Calculated properties

1. VNi20Sn2B6 (space group Fm-3m, #225): r2SCAN meta-GGA shear modulus 85 GPa, Young's modulus 226 GPa
2. Zn2GeSiAs4(100) slab (space group I-4, #82): r2SCAN meta-GGA surface energy 0.8 J/m²
3. WO3 (space group Pnma, #62): HSE06 hybrid DFT volume 14 Å³ per atom [observed: WO3 (P21/c): volume = 13.22 Å³/atom (diffraction)]
4. B3 ZnO: r2SCAN+rVV10 hole mass in the lightest direction 1.56 mₑ, hole mass in the heaviest direction 1.56 mₑ, distance from the holes' edge to the other spin's 0.00 eV, holes' distance to the next band at their edge 0.00 eV [observed: ZnO (P63mc): hole mass = 0.59 m_e (overall value)]
5. Sr3Pd4H12 (space group P4/mmm, #123), point defect He_i: r2SCAN meta-GGA binding energy of one added He atom -0.17 eV, volume that one added He atom takes up 1.4 Å³, change of the cell's net moment with one He atom added 0.00 μB
6. Ba2LaSc2O6 (space group I4/mmm, #139): r2SCAN meta-GGA (remark: the magnetic order is undecided) largest atomic moment 0.08 μB, magnetisation 0.05 T, size of the spin polarisation at Fermi level 63 %
7. SrAl3 (space group Cmcm): RPA on RPBE's orbitals, for r2SCAN's lowest face surface energy by the RPA 0.89 J/m²
8. Cs2HfO2(O2) (space group C2/c, #15): r2SCAN meta-GGA volume 20 Å³ per atom
9. ThRu2Ga2(101) slab (space group Fddd, #70), slab: large: RPBE adsorption energy of H by RPBE -0.14 eV, adsorption energy of N by RPBE 0.20 eV, adsorption energy of H less that of N by RPBE -0.34 eV
10. wolframite-type MgMoO4 (space group P2/c), (010) surface: r2SCAN+rVV10 surface energy 0.8 J/m²
11. Cd7Te6S (space group R3m): r2SCAN+rVV10 net moment 0.0 μB per atom
12. CoNi3Ge4 (space group Pmn2_1, #31): r2SCAN meta-GGA bulk modulus 158 GPa
13. AsTe2 (space group C2, #5), point defect H_i: r2SCAN+rVV10, against HSE06's band edges formation energy of interstitial H⁺ at the valence-band top 1.21 eV
14. V10Cd3C5 (space group P-3m1, #164): r2SCAN meta-GGA calculated band gap 0.0 eV
15. Zr2Ru3OsSi2(01-18) slab (space group R3m, #160): r2SCAN meta-GGA (remark: may be polar) surface energy 2.2 J/m²
16. Ca4IrGa12(310) slab (space group Im-3m, #229): r2SCAN meta-GGA surface energy 0.8 J/m²